Ta4MoWC2N4 [No. 8] was studied in SCAN (remark: doubtful: it includes the strain energy of another functional's geometry), where its mixing enthalpy with respect to Amm2 Ta2WCN2 and Amm2 Ta2MoCN2 equals -0.007 meV atom⁻¹.

Within r²SCAN, nitrogen on the oxygen site (NO) in corundum-type indium oxide (x_N = 16.7%) (remark: doubtful) is found to have a maximum spin magnetic moment on a single atom of 0.578 μ_B.

An isolated sheet of 24H-cadmium iodide (2 monolayers) was studied in optB88-vdW, where its E_vac − E_VBM equals 6.50 eV.

Within TPSS, yttrium scandium nitride (Y2Sc5N7) [No. 12] (remark: doubtful: it includes the strain energy of another functional's geometry) is found to have a formation energy per atom of -1.92 eV atom⁻¹.

the Ta-W compound TaW [No. 221] was studied in rev-vdW-DF2, where its theoretical band gap equals 0.00 eV.

Within GGA-PBEsol, a (010)-oriented orthorhombic zinc silicon nitride surface (slab thickness = 9.4 Å) is found to have an electron affinity (EA) of 3.61 eV.

Experiment gives bulk GeO2 (rutile, P42/mnm) a band gap of 4.68 eV (10 K, optical absorption). a (101)-oriented rutile germanium dioxide surface (slab thickness = 4.8 Å) was studied in HSE06@PBE, where its theoretical minimum direct band gap equals 5.356 eV.

hafnium vanadium selenide (HfVSe4) [No. 12] was studied in PBE+D3(BJ), where its lattice parameter a equals 13.42 Å, its length of lattice vector b equals 3.534 Å, its c-axis length equals 6.140 Å, its calculated density equals 6.977 g/cm³, its mean distance to the closest neighbouring atom equals 2.551 Å and its β angle of the conventional unit cell equals 116.9 °.

Within GGA-PBEsol, F substituting for O in SiGeN2O [P21] (25% F) is found to have a lattice parameter a of 5.560 Å, a length of lattice vector b of 4.981 Å, a c-axis length of 5.522 Å, an avg. dopant–NN distance (2 neighbors) of 2.069 Å and a relative change in volume per atom of 4.051 %.

An isolated sheet of alpha-gallium germanium telluride (2 monolayers) was studied in PBE+D3(BJ), where its electron affinity (EA) equals 4.14 eV.

An isolated sheet of HfTeS was studied in GGA-PBE, where its work function equals 4.91 eV.

Within GGA-PBEsol, TiNbGe2 [Cmmm] is found to have a density of states within about 0.2 eV of the Fermi energy of 0.536 states/eV per atom, a ⟨vF⟩ of 4.190 10⁵ m/s, a modulus of rigidity (Hill average) of 62.85 GPa, a Hill-averaged Young's modulus of 164.9 GPa, a Hill-averaged Poisson ratio of 0.312 and a polycrystalline P-wave velocity of 5.567 km/s.